Computed values

Q: What does PBEsol give for wurtzite ZnTe (-3% uniaxial strain along [0001], other dimensions held) (remark: doubtful)?
A: The tension-positive uniaxial stress is -3.333 GPa.

Task: estimate the r2SCAN+D4 result for GaBNP (P-6m2).
Answer: calculated band gap E<sub>g</sub> 0.40 eV

Q: What does PBE give for a two-dimensional crystal of ordered MnCl<sub>1.5</sub>Br<sub>1.5</sub> (remark: without LO-TO splitting)?
A: The highest-frequency Γ mode without LO–TO splitting is 286 cm-1.

Task: estimate the PET-OMAD-S (machine-learned potential) result for GeBi2Se2Te2 (Pmm2).
Answer: V/N 30.5 Å³ per atom

Task: estimate the PBE+D3(BJ) result for demicheleite-(Br) (BiSBr) (-1.5% biaxial strain in the (100) plane).
Answer: V/N 26.3 Å³ per atom
As measured, unstrained BiSBr (Pnma) has a volume of 26.00 Å³/atom (diffraction).

Task: estimate the PET-OMat-S (machine-learned potential) result for CuFeOS (Pm) (remark: doubtful: it relaxed to a cell whose proportions differ from the given one's by over 8%).
Answer: highest phonon frequency at q = 0 for the cell used in the calculation 436.2 cm-1

Q: What does PBEsol give for ordered Hf<sub>0.75</sub>Ti<sub>0.25</sub>O<sub>2</sub> (Pm-3m)?
A: The electron band mass is 1.47 mₑ.

Q: What does PBE give for ZnCdPb<sub>4</sub>O<sub>6</sub> (Cm) (remark: doubtful)?
A: The harmonic mean of the directional hole effective masses is 1.051 mₑ.